AgCrFO$_3$ (C2/m, monoclinic); HSE06+D3; average layer-to-layer distance: 4.938 Å
tetragonal double perovskite barium yttrium tantalate, (100) facet, slab thickness = 8.9 Å; r2SCAN+D3(BJ)-ATM; calculated direct gap E$_g$,dir: 3.944 eV; vs experiment: bulk Ba2YTaO6 (Fm-3m): band gap 4.6 eV (powder, diffuse reflectance)
HIOSr (P6$_3$mc, hexagonal), $\mathrm{V_{H}}^{0}$, 32-atom simulation cell; r²SCAN; calculated widest gap in the density of states around E$_F$: 3.286 eV; calculated highest occupied to lowest unoccupied eigenvalue gap: 0.749 eV
Ir$_2$ZnZr (Fm$\bar{3}$m, cubic), (110) facet, slab thickness = 6.6 Å; r2SCAN-L (remark: doubtful); electronic density of states near the Fermi level (within about 0.2 eV): 0.613 states/eV per atom
AgCl$_6$CoRb$_2$ (P$\bar{3}$m1, trigonal), (10$\bar{1}$0) facet, slab thickness = 5.9 Å; HSE06; EA: 3.32 eV
As$_2$Ga$_7$P$_4$Sb (R3m, rhombohedral), $\mathrm{Mg_{Ga}}$ (site 3 of 7), 1 in every 21 substituted; r²SCAN; energy of substitution: -0.05 eV
GeMn$_2$ (I4/mmm, tetragonal), (001) facet, slab thickness = 18.4 Å; r²SCAN (remark: doubtful: it includes the strain energy of another functional's geometry); surface energy per unit area: 1.31 J/m^2
Hf$_4$Ru$_5$Sn (P4/mmm, tetragonal), (101) facet, slab thickness = 9.5 Å; mTASK; electronic density of states near the Fermi level (within about 0.2 eV): 0.319 states/eV per atom